* Hf<sub>5</sub>CuSn<sub>3</sub> (P6<sub>3</sub>/mcm), under 2 GPa: DFT (PBEsol) calculated band gap 0.0 eV
* orthorhombic barium indium oxide: DFT (PBEsol) (remark: doubtful) hole mass (harmonic mean over directions) 0.703 m_e
* delta-titanium dihydride: DFT (PBE) (remark: doubtful: the cell is unstable against strain in DFT) elastic constant C11 119.9 GPa, elastic constant C12 151.2 GPa, elastic constant C44 -15.77 GPa
* CSi<sub>2</sub> (P3m1): PET-OMat-S (machine-learned potential) volume 13 Å³/atom
* hexagonal close-packed technetium, under 10 GPa: SCAN volume 14 Å³/atom; vs experiment: Tc (P63/mmc) at ambient pressure: volume = 14.30 Å³/atom (diffraction)
* rhombohedral Sb (R-3m): MACE-MPA-0 (machine-learned potential) (remark: doubtful: it relaxed to a cell whose proportions differ from the given one's by over 8%) highest zone-centre vibration of the computed cell 163.4 cm⁻¹
* indium oxide chloride, two-dimensional crystal, under an in-plane biaxial strain of +1.2%: DFT (PBE) energy relative to the unstrained cell 2.423 meV/atom, mean in-plane stress, positive in tension 1.369 N/m
* Co<sub>3</sub>Pt<sub>2</sub>Pd (P4/mmm): SevenNet-l3i5 (machine-learned potential) (remark: without LO-TO splitting) highest zone-center phonon frequency 267 cm-1
* tungsten telluride, two-dimensional crystal: DFT (PBEsol) density of states within about 0.2 eV of the Fermi level 0.165 states/eV per atom
* Sc<sub>3</sub>InGa<sub>2</sub>N<sub>6</sub> (C2/m), C2/m-type order, 53% pairs of dissimilar atoms: WC (remark: doubtful: it includes the strain energy of another functional's geometry) energy relative to the C2 order -0.569 meV/atom
* BaSrRu<sub>2</sub>O<sub>6</sub> (Imm2), +3% [010] uniaxial strain: DFT (PBEsol) net magnetic moment 0.3 μB/atom
* HfZrCSe (R3m), ε<sub>biax</sub> = +2.4% in the (0001) plane: r2SCAN meta-GGA (remark: doubtful: the smearing may have much effect on the result) density of states at the Fermi level 0.193 states/eV per atom
* Bi<sub>2</sub>GaInO<sub>6</sub> (P-6m2): r2SCAN meta-GGA calculated band gap 1.7 eV
* silver(I) metaphosphate (R3m): DFT (PBE) mean electron effective mass 0.48 m_e
* MgCd<sub>2</sub>Te<sub>3</sub> (I-4m2): DFT (PBE) volume 36 Å³/atom
* SnSiCrO<sub>6</sub> (R3), at the lattice parameters of SnSiMoO<sub>6</sub>: rev-vdW-DF2 density of states within about 0.2 eV of the Fermi level 0.484 states/eV per atom, spin polarisation near the Fermi level 100 %, largest spin moment on one atom 2.130 μB